First-principles data

tetragonal intermetallic Cr3Pt12Al [P4/mmm] by GGA-PBEsol => electronic DOS in a window of about ±0.4 eV centered on the Fermi energy 0.970 states/eV per atom, spin polarization near EF 52.17 %, maximum spin magnetic moment on a single atom 2.680 μB
trigonal Hf2VS2Se4 [P-3m1], +1.6% uniaxial strain along [0001] by r2SCAN+D3(BJ) => electronic DOS in a window of about ±0.2 eV centered on the Fermi energy 0.232 states/eV per atom, spin polarization near EF 78.08 %, maximum spin magnetic moment on a single atom 1.411 μB, strain energy Es 0.527 meV/atom, σ (uniaxial, tension positive) 0.489 GPa
orthorhombic In2W3O12, +3% biaxial strain in the (001) plane by GGA-PBEsol (remark: without LO-TO splitting) => top zone-centre optical mode 1006 cm⁻¹
In2Ga2PSb3 [R-3m] by GGA-PBEsol => wavenumber of the lowest-lying optical phonon at the Brillouin zone centre (negative if imaginary) 40.66 cm⁻¹
InGa2AlAs4 [I-4] by r²SCAN => conduction-band effective mass 0.07 mₑ
tetragonal intermetallic Mn4CoPtNi4 [P4/m] by DFT-LDA (remark: not the ground state; doubtful) => E_MAE (easy axis > 0) 0.039 meV/atom, K_MCA (> 0 for an easy axis) 0.580 MJ/m³, element-resolved orbital moment for the most magnetic element 0.033 μB
BaTaRhO6 [P312] by SCAN0 => magnetic moment 0.22 μB per atom
trigonal Sn3HfS3Se5 [P3m1] by GGA-PBEsol => optical absorption threshold at 10 per micron 1.719 eV, R at 589 nm 37.80 %, refractive index at 589 nm 3.943, k (589 nm) 0.961, refractive index at 193 nm 1.578, k (193 nm) 2.557
trigonal HgMg5Se4Te2 [P3m1] by PBEsol+D3 => theoretical minimum direct band gap 0.762 eV
PdCu [R-3m] by r²SCAN => atomic volume 13.4 Å^3/atom [experiment: PdCu (Pm-3m): volume = 13.34 Å³/atom (diffraction)]
In5GaSe6 [Cm], +2% biaxial strain in the (001) plane by HSE06+D3 => length of lattice vector a 21.13 Å, cell parameter along the b axis 4.057 Å, length of lattice vector c 8.716 Å, ρ_calc 5.162 g/cm3, nearest-neighbor distance averaged over all atoms 2.610 Å, minimum first-shell distance around Se 2.480 Å
tetragonal CePtPO [P4/nmm], at 16 GPa by SCAN+rVV10 => atomic volume 14.2 Å^3/atom